Q: What does DFT-PBEsol give for trigonal Cd5MgS5Se in P3m1?
A: The cell volume per atom is 25.0 A^3/atom.

Task: estimate the DFT (LDA) result for hexagonal AgCo in P-6m2 (-2.4% axial strain in the [11-20] direction).
Answer: calculated band gap E_g 0.00 eV

Q: What does DFT-PBEsol give for orthorhombic O6Si2Ti in C222?
A: The heat of formation is -2.90 eV per atom.

Task: estimate the revPBE+D3(BJ) result for SiO2 in Imma (+0.8% biaxial strain in the (100) plane) (remark: doubtful).
Answer: m_h* (harmonic average over directions) 1.930 m0

Q: What does DFT-PBEsol give for trigonal AgAuSn2 in P3m1?
A: The density of electronic states g(E) within roughly 0.4 eV on either side of the Fermi level is 0.371 states/eV per atom.

Q: What does WC give for tetragonal Al7Sn in P4/mmm (fixed GaAl7 cell)?
A: The density of electronic states g(E) within roughly 0.2 eV on either side of the Fermi level is 0.390 states/eV per atom.

Task: estimate the PET-MAD-S 1.6 (machine-learned potential) result for monoclinic Si4Ti3Zr in Cc (-0.75% biaxial strain parallel to (001)).
Answer: cell volume per atom 15.4 A^3/atom

Task: estimate the vdW-DF-cx result for Zr2CN in P4/mmm (+1.5% uniaxial strain along [100]).
Answer: cell volume per atom 12.5 A^3/atom

Q: What does DFT-PBE give for monoclinic NbO5Ta in Pm (-1.5% axial strain in the [001] direction)?
A: The longest center-to-vertex distance in the Nb coordination polyhedron is 2.262 Å and the mean transverse strain ε_trans is 0.561 %.

Q: What does DFT-PBE give for tetragonal AlGa2P3 in I-4m2 (+2% biaxial strain parallel to (110))?
A: The calculated E_g (direct) is 1.797 eV.

Q: What does DFT (LDA) give for orthorhombic CrHfN in Cmmm?
A: The magnetic moment per atom is 0.00 μ_B/atom.

Q: What does DFT-PBEsol give for tetragonal Hg2SSe in P4/nmm?
A: The calculated density is 9.792 g/cm³, the average distance from each atom to its closest neighbor is 2.714 Å, the lattice parameter a is 3.946 Å, the unit cell dimension c is 11.16 Å and the ⟨d_NN⟩ (Hg site, 6-fold coordination) is 2.790 Å.

Q: What does PBE+U give for orthorhombic CCrLiO4 in Pnma?
A: The heat of formation is -2.18 eV per atom.

Task: estimate the DFT-PBE result for hexagonal CuI3K in P6_3/mmc (remark: without LO-TO splitting).
Answer: maximum zone-center phonon frequency (no LO-TO splitting) 141 cm^-1

Q: What does DFT-PBE give for hcp In?
A: The incompressibility is 34 GPa.
In experiments on In (tetragonal, I4/mmm), the bulk modulus is 41.6 GPa (single crystal, 298 K, Reuss value from single-crystal elastic constants).

Q: What does DFT-PBE give for rhombohedral CoW in R-3m?
A: The density of electronic states g(E) within roughly 0.2 eV on either side of the Fermi level is 1.089 states/eV per atom, the ⟨v_F⟩ is 4.271 10⁵ m/s, the spin polarization P close to the Fermi level is -12.40 % and the highest spin magnetic moment among all atomic sites is 0.532 μ_B.

Task: estimate the PBE+U result for orthorhombic Cd8GdPd2Tb in Cmmm.
Answer: heat of formation -0.36 eV per atom

Q: What does DFT-PBEsol give for NaBiS2 in I41/amd?
A: The cell volume per atom is 22.9 A^3/atom.

Q: What does r2SCAN+rVV10 give for orthorhombic GeO8Sn3 in Cmmm?
A: The effective mass of electrons is 0.21 m0.

Q: What does DFT-r2SCAN give for triclinic La4LuO12Sc3 in P-1 (+1.5% shear deformation between [010] and [100])?
A: The effective mass of electrons is 1.44 m0.

Q: What does DFT-r2SCAN give for PtPdNi2Ge4 in Pm (-1% biaxial strain in the (001) plane) (remark: doubtful: the average over energy may be far from the value at the Fermi level itself, and can even change the other way)?
A: The density of electronic states g(E) within roughly 0.2 eV on either side of the Fermi level is 0.295 states/eV per atom.

Q: What does DFT-PBE give for MoMn3O8 in P2/m (+2% biaxial strain in the (001) plane)?
A: The cell volume per atom is 10.1 A^3/atom.

Q: What does DFT-PBEsol give for a 2D form of Cl6FeNi2?
A: The electron work function is 5.47 eV.

Q: What does PET-OMAD-S (machine-learned potential) give for chalcopyrite CuSe2Tl (-2.25% biaxial strain parallel to (110))?
A: The cell volume per atom is 24.5 A^3/atom.
In the lab, unstrained CuSe2Tl (I-42d) shows a volume of 24.81 Å³/atom (diffraction).

Q: What does PET-OMat-S+D3(BJ) (machine-learned potential) give for rhombohedral B2InS6Sc in R-3 (remark: without LO-TO splitting)?
A: The maximum zone-center phonon frequency (no LO-TO splitting) is 836 cm^-1.

Task: estimate the DFT-PBEsol result for beta-HgS in F-43m.
Answer: calculated density 7.539 g/cm³, average distance from each atom to its closest neighbor 2.553 Å, lattice parameter a 5.896 Å and ⟨d_NN⟩ (Hg site, 4-fold coordination) 2.553 Å
When HgS (F-43m) is measured, the density is 7730 kg/m³ (β, 298 K) and a = 5.85 Å (zincblende, 300 K).

Q: What does DFT-HSE06 give for tetragonal N5Sc4Y in I4/m (+2% biaxial (110) strain at constant perpendicular cell length)?
A: The calculated band gap E_g is 0.95 eV.

Task: estimate the GFN1-xTB (tight binding) result for rhombohedral AlGaP2 in R3m.
Answer: energy relative to the P-4m2 ordering 3.845 meV/atom

Q: What does HSE06@PBE give for trigonal Cd2Mg6S5Se3 in P3m1?
A: The calculated band gap E_g is 2.28 eV.

Task: estimate the PBE0@PBE result for tetragonal K3NbO9Ta2 in P4/mmm (+4.5% shear deformation between [100] and [001]).
Answer: calculated band gap E_g 4.12 eV

Q: What does DFT-PBE give for rhombohedral AuPd4Zn2Zr in R-3m (at p = 2.5 GPa)?
A: The density of electronic states g(E) within roughly 0.2 eV on either side of the Fermi level is 0.553 states/eV per atom.

Q: What does PET-MAD-S 1.6 (machine-learned potential) give for monoclinic AsLa5N4 in C2/m (remark: without LO-TO splitting)?
A: The maximum zone-center phonon frequency (no LO-TO splitting) is 403 cm^-1.